DFT results

Within WC, hexagonal cobalt(II) telluride (CoTe) [P63/mmc] (remark: doubtful: it includes the strain energy of another functional's geometry) is found to have a ΔHf of 0.1 eV/atom. Measurements on it find a formation enthalpy of -37.6 kJ/mol (NiAs type, 298 K).
rhombohedral LaY4N5 [R-3m] (biaxial ε∥ = +2%, (0001) plane) was studied in PBE (remark: without LO-TO splitting), where its highest-frequency Γ mode without LO–TO splitting equals 510 cm⁻¹.
tetragonal Zr2PtNi [P4/mmm] was studied in EAM (force field) (remark: doubtful: it relaxed to a cell whose proportions differ from the given one's by over 8%), where its elastic tensor component C44 equals 69.93 GPa, its Poisson's ratio (Voigt–Reuss–Hill average) equals 0.369, its longitudinal sound velocity vl (polycrystalline) equals 4.298 km/s, its transverse wave speed cT in a polycrystalline solid equals 1.956 km/s and its Debye temperature (elastic) equals 251.8 K.
Within PBEsol, cubic zinc(II) oxide (ZnO) [F-43m] (under uniaxial strain of +1.5% in the [111] direction) is found to have a lowest q = 0 optical phonon frequency ν_opt (minus sign if imaginary) of 379.6 cm⁻¹.
KTlBr2 [P-3m1] was studied in PET-MAD-S 1.6 (machine-learned potential), where its polycrystalline shear modulus in the Voigt-Reuss-Hill approximation equals 7.12 GPa, its E_VRH equals 18.66 GPa, its elastic tensor component C11 equals 21.60 GPa, its elastic tensor component C12 equals 12.63 GPa, its elastic tensor component C13 equals 12.69 GPa and its elastic tensor component C33 equals 29.49 GPa.
monoclinic Ag2CuSn [P21/m] (under uniaxial strain of +0.5% in the [001] direction) was studied in PBEsol, where its average volume per atom equals 17 Å³/atom.
cubic VRuSi [F-43m] was studied in LDA, where its density of states N(E) averaged over approximately EF ± 0.2 eV equals 1.501 states/eV per atom and its mean Fermi speed equals 2.291 10⁵ m/s.
Within PET-MAD-S 1.6+D3(BJ) (machine-learned potential), hexagonal AlBNP [P-6m2] (applied [1-100]–[11-20] shear of +3%) is found to have an E(ε) − E(0) of 6.155 meV/atom and a tangential stress of 4.448 GPa.
rutile ruthenium(IV) oxide (under an applied pressure of 9 GPa) was studied in PBEsol, where its average volume per atom equals 10 Å³/atom. Measurements on RuO2 (P42/mnm) at ambient pressure find a volume of 10.46 Å³/atom (diffraction).
Within PBEsol, monoclinic Ga3Al3NAs5 [Pm] is found to have an average volume per atom of 20 Å³/atom.
scandium aluminate perovskite (+2.4% biaxial strain parallel to (001), zero out-of-plane strain) was studied in PBE, where its average nearest-neighbor distance ⟨dNN⟩ equals 1.962 angstrom, its shortest center-to-vertex distance in the Al coordination polyhedron equals 1.912 angstrom and its d_max from Al to its first coordination shell equals 1.987 angstrom.
Within Tersoff (force field), rhombohedral CSi7 [R3] (biaxial ε∥ = -0.8%, (0001) plane) is found to have an E(ε) − E(0) of 1.205 meV/atom and a ⟨σ∥⟩ (tension positive) of -1.556 GPa.
Within PBE, monoclinic ordered Ga0.5Al0.5N [Cm] (biaxial ε∥ = +2%, (001) plane) is found to have a hole conductivity effective mass (directional harmonic mean) of 0.592 m_0, an E(ε) − E(0) of 9.440 meV/atom and a ⟨σ∥⟩ (tension positive) of 6.695 GPa.
Within PBEsol, cubic strontium hafnate (SrHfO3) [Pm-3m] (under an applied pressure of 20 GPa) is found to have an average volume per atom of 13 Å³/atom.
Within MS2, tetragonal K2CdSiSe4 [I-4] is found to have a calculated bandgap of 2.5 eV.
Within GFN1-xTB (tight binding), GeSi3 [R3m] (-1.5% biaxial strain in the (0001) plane) is found to have an average volume per atom of 22 Å³/atom.
Within WC, ScGaAlN3 [P3m1] is found to have a calculated Eg (direct) of 1.977 eV.
Within GFN1-xTB (tight binding), InGa3P3As [P3m1] is found to have an elastic tensor component C44 of 28.19 GPa, a Poisson's ratio (Voigt–Reuss–Hill average) of 0.285, an estimated Vickers hardness (empirical correlation) of 5.238 GPa, a longitudinal sound velocity vl (polycrystalline) of 5.138 km/s, a transverse wave speed cT in a polycrystalline solid of 2.817 km/s and a Debye temperature (elastic) of 327.1 K.
Within GFN1-xTB (tight binding), hexagonal WZrS4 [P-6m2] (remark: doubtful: it relaxed to a cell whose proportions differ from the given one's by over 8%) is found to have a calculated bandgap of 0.0 eV.
tetragonal Cr6RuRhN2 [P4/mmm] was studied in RPBE, where its density of states N(E) averaged over approximately EF ± 0.2 eV equals 1.306 states/eV per atom.
trigonal Cd5HgS6 [P3m1] was studied in PBEsol, where its a equals 4.130 angstrom, its c lattice constant equals 20.16 angstrom, its crystal density equals 5.326 g/cc and its average nearest-neighbor distance ⟨dNN⟩ equals 2.524 angstrom.
Within PBE, trigonal RuIrCo [P3m1] is found to have a density of states N(E) averaged over approximately EF ± 0.4 eV of 1.197 states/eV per atom and a max. atomic spin moment ms of 1.367 μ_B.
Within r2SCAN, TiVSi2 [Pmm2] is found to have a density of states N(E) averaged over approximately EF ± 0.4 eV of 0.634 states/eV per atom.
Within RPBE, orthorhombic PTO (PbTiO3) [Amm2] is found to have a me* of 1.10 m_0.
rhombohedral MgAg [R-3m] (-4.5% biaxial strain parallel to (0001), zero out-of-plane strain) was studied in LDA, where its lowest q = 0 optical phonon frequency ν_opt (minus sign if imaginary) equals 131.1 cm⁻¹.
Within MACE-MPA-0 (machine-learned potential), monoclinic CoNi2Cu3Sn2 [Pm] (under uniaxial strain of +3% in the [100] direction) is found to have an average volume per atom of 14 Å³/atom.
monoclinic ordered GeS0.75Se1.25 [C2] (+2% biaxial strain parallel to (001), zero out-of-plane strain) was studied in r2SCAN (remark: doubtful), where its me* equals 1.05 m_0.
rock salt tantalum mononitride was studied in MS2, where its average volume per atom equals 11 Å³/atom. As measured, TaN (P6/mmm) has a volume of 11.31 Å³/atom (diffraction).
Within rev-vdW-DF2, trigonal SnPt2Se6 [P-3m1] (under uniaxial strain of +2% in the [0001] direction) is found to have a density of states N(E) averaged over approximately EF ± 0.2 eV of 0.156 states/eV per atom.
trigonal TaMo3S4Se4 [P3m1] (+2% biaxial strain parallel to (0001), zero out-of-plane strain) was studied in GFN1-xTB (tight binding) (remark: doubtful: it relaxed to a cell whose proportions differ from the given one's by over 8%), where its density of states N(E) averaged over approximately EF ± 0.4 eV equals 0.281 states/eV per atom, its E(ε) − E(0) equals 8.151 meV/atom and its ⟨σ∥⟩ (tension positive) equals 3.313 GPa.
monoclinic KAgH2O2 [Pm] was studied in PBEsol, where its average volume per atom equals 13 Å³/atom.
Within LDA, rhombohedral ordered In0.5Ga0.5S [R3m] is found to have an average volume per atom of 23 Å³/atom.